Crystal  Space group  System  Theory  Remark  Result  measured
MgInGaHfO6  R3  -  DFT-LDA  doubtful: it includes the strain energy of another functional's geometry  mixing energy relative to MgGa2HfO6 and MgIn2HfO6 in the R3 structure 8.277 meV atom⁻¹  -
W2VMo  Fm-3m  on the lattice of Nb2VMo  BEEF-vdW  without LO-TO splitting  ω_max(Γ) 255 cm-1  -
cubic InBa3O  Pm-3m, cubic  +3% (001) biaxial strain, out-of-plane dimension fixed  GGA-PBEsol  -  DOS near E_F (about ±0.2 eV) 0.965 states/eV per atom; ħω_p (directional average) 3.077 eV; intraband plasma frequency ω_p (E ∥ ab) 3.073 eV; c-axis unscreened plasma energy 3.085 eV; orientationally averaged ρλ figure of merit 17.17 10⁻¹⁶ Ω m²; basal-plane ρλ 17.35 10⁻¹⁶ Ω m²  -
monoclinic Zn2CdRbCsO4  Cm, monoclinic  -  MACE-MPA-0+D3(BJ) (machine-learned potential)  doubtful: the cell and its end members may not have kept one structure  mixing energy relative to Rb2CdZn2O4 and Cs2CdZn2O4 in the C2/m structure 4.411 meV atom⁻¹  -
tetragonal NiPd2PtGe2  P-4m2, tetragonal  -  GGA-PBEsol  -  DOS near E_F (about ±0.2 eV) 0.199 states/eV per atom; modulus of rigidity (Hill average) 45.75 GPa; E_VRH 126.8 GPa; elastic stiffness c11 223.8 GPa; elastic stiffness c12 166.1 GPa; elastic stiffness c13 142.7 GPa  -
orthorhombic AlIn3P3As  Amm2, orthorhombic  -  GGA-PBEsol  -  volume per atom 25 Å³ per atom  -
trigonal ordered Mg0.5Cd0.5S  P3m1, trigonal  -  AM05  -  volume per atom 24 Å³ per atom  -
ZrTiPd  P4/nmm  +1.6% biaxial strain in the (001) plane, other dimensions held  r²SCAN  -  nearest-neighbor distance averaged over all atoms 2.815 angstrom; shortest bond length from Zr to its first coordination sphere 2.946 angstrom; longest Zr bond length in the first coordination shell 3.362 angstrom  -
hexagonal InCu2Sn3  P-6m2, hexagonal  lattice parameters set to Ag3Cu2In values  GGA-PBEsol  -  out-of-plane (c-axis) ρλ product 10.40 10⁻¹⁶ Ω m²  -
NiAs-type CoSb  P63/mmc  -  DFT-LDA  -  volume per atom 16 Å³ per atom  volume 17.03 Å³/atom (diffraction)
tetragonal ordered Rb0.5Li0.5Br  P4/nmm, tetragonal  -  BEEF-vdW  doubtful  orientationally averaged effective hole mass (harmonic average) 0.920 m_0  -
cubic InAu3  Pm-3m, cubic  -  GGA-PBEsol  -  volume per atom 18 Å³ per atom  InAu3 (Pmmn): volume 17.98 Å³/atom (diffraction)
monoclinic Mg4STe2Se  Pm, monoclinic  -  LDA+SOC  -  formation energy per atom -1.1 eV per atom  -
zircon scandium orthovanadate  -  at 8 GPa  MACE-MPA-0 (machine-learned potential)  -  volume per atom 12 Å³ per atom  ScVO4 (I41/amd) at ambient pressure: volume 11.72 Å³/atom (diffraction)
rhombohedral Sn2VS3Se3  R3, rhombohedral  -  r2SCAN+D3(BJ)  -  DOS near E_F (about ±0.2 eV) 0.280 states/eV per atom  -
D022 Pt3Ta  I4/mmm, tetragonal  -  GGA-PBEsol  -  elastic stiffness c13 233.3 GPa; elastic stiffness c33 419.5 GPa; elastic stiffness c44 157.2 GPa; polycrystalline Poisson's ratio ν (Hill average) 0.313; longitudinal wave speed c_L in a polycrystal 4.728 km s⁻¹; aggregate shear-wave velocity V_S 2.466 km s⁻¹  -
Ta3B2S  P63/mmc  -  r²SCAN  -  formation energy per atom -0.8 eV per atom  -
trigonal K2RbCl3  P-3m1, trigonal  -  r²SCAN  -  volume per atom 33 Å³ per atom  -
cubic Cu2LuMg  Fm-3m, cubic  -  HSE  -  incompressibility 71 GPa  -
MgSn3S2Se2  R3m  -  r²SCAN  -  volume per atom 25 Å³ per atom  -
tetragonal ordered Cs1.5Rb0.5Se  P-4m2, tetragonal  at 0.5 GPa  r2SCAN+D3(BJ)-ATM  -  lowest optical-branch frequency at the BZ center (negative for an imaginary mode) 43.66 cm-1; mean high-frequency relative permittivity 3.328; long-wavelength refractive index n_∞ averaged over polarisation directions 1.824; extraordinary minus ordinary refractive index 0.001  -
Ca2AsPS6  R3  -1% biaxial strain in the (0001) plane  DFT-LDA  -  volume per atom 22 Å³ per atom  -
orthorhombic MoTiW2Se8  Pmm2, orthorhombic  [010]–[100] shear strain: +2.25%  r2SCAN+rVV10  without LO-TO splitting  ω_max(Γ) 333 cm-1  -
rhombohedral ZnCuSr2  R3m, rhombohedral  lattice parameters set to Sr2PtZn values  r²SCAN  -  DOS near E_F (about ±0.2 eV) 0.673 states/eV per atom; Fermi velocity averaged over the Fermi surface 5.224 10⁵ m/s  -